[r2SCAN meta-GGA] Zr2Zn16Ga [R3m]: V/N = 14.8 Å³/atom
[r2SCAN meta-GGA] MgPd3In2 [P-3m1]: V/N = 16.9 Å³/atom
[r2SCAN meta-GGA] Ti4V3 [P21/m]: V/N = 16.2 Å³/atom
[r2SCAN meta-GGA] YCu3Zn [I4mm]: V/N = 16.1 Å³/atom
[r2SCAN meta-GGA] orthorhombic perovskite strontium metaplumbate: V/N = 14.8 Å³/atom; vs measured: volume 14.54 Å³/atom (diffraction)
[r2SCAN meta-GGA] Ti3Mn2Pt [P4/mmm]: V/N = 13.8 Å³/atom
[r²SCAN+rVV10] La4GaSbN [Cmcm]: V/N = 28.6 Å³/atom
[r²SCAN+rVV10] sodium hexachlorotitanate(IV) [R-3]: V/N = 23.8 Å³/atom
[r2SCAN meta-GGA] FeNi4Rh [P6/mmm]: V/N = 11.5 Å³/atom
[r2SCAN meta-GGA] LaIrZn [Pnma]: V/N = 20.7 Å³/atom
[r2SCAN meta-GGA] Pt3V2Se8 [Pbam]: V/N = 22.0 Å³/atom
[r2SCAN meta-GGA] AgGa8Al6 [P-3]: V/N = 18.1 Å³/atom
[r2SCAN meta-GGA] Nb2RhAu [P4/mmm]: V/N = 16.3 Å³/atom
[r2SCAN meta-GGA] ScMgPd [I4mm]: V/N = 19.0 Å³/atom
[r2SCAN meta-GGA] Gd5Rh3 [P63/mcm]: V/N = 23.8 Å³/atom
[r2SCAN meta-GGA] MnFe3 [P63/mmc]: V/N = 12.1 Å³/atom
[r2SCAN meta-GGA] RbSr2SbO5 [Immm]: V/N = 16.1 Å³/atom
[r2SCAN meta-GGA] Sr2GaSn3 [Cm]: V/N = 30.1 Å³/atom
[r2SCAN meta-GGA] Mg4Ag3Al [P4/mmm]: V/N = 18.3 Å³/atom
[r²SCAN+rVV10] Ba6Bi2AsS [P21/c]: V/N = 42.7 Å³/atom
[r2SCAN meta-GGA] CsNa(NH2)2 [P3221]: V/N = 14.3 Å³/atom
[r2SCAN meta-GGA] Ti4CoGe [P4/mcc]: V/N = 15.6 Å³/atom
[r²SCAN+rVV10] Hg3PuO2F6 [Cmmm]: V/N = 15.2 Å³/atom
[r2SCAN meta-GGA] Ag2IrF6 [P42/mnm]: V/N = 15.7 Å³/atom
[r2SCAN meta-GGA] Ce2SbS5Br [P21/c]: V/N = 24.4 Å³/atom
[r²SCAN+rVV10] La2AsP [R-3m]: V/N = 28.6 Å³/atom
[r²SCAN+rVV10] FrEuCl3 [I4/mcm]: V/N = 34.6 Å³/atom
[r2SCAN meta-GGA] SrAg2Sn2 [C2/m]: V/N = 25.7 Å³/atom; vs measured: SrAg2Sn2 (I4/mmm): volume 25.58 Å³/atom (diffraction)
[r2SCAN meta-GGA] K4Sc3US8 [R-3m]: V/N = 24.1 Å³/atom
[r2SCAN meta-GGA] YZr2Pt9 [P4/mmm]: V/N = 16.6 Å³/atom
[r²SCAN+rVV10] Tl3Ca2NpSe6 [C2/m]: V/N = 28.7 Å³/atom
[r2SCAN meta-GGA] Mg3IrPt2 [Cmmm]: V/N = 15.1 Å³/atom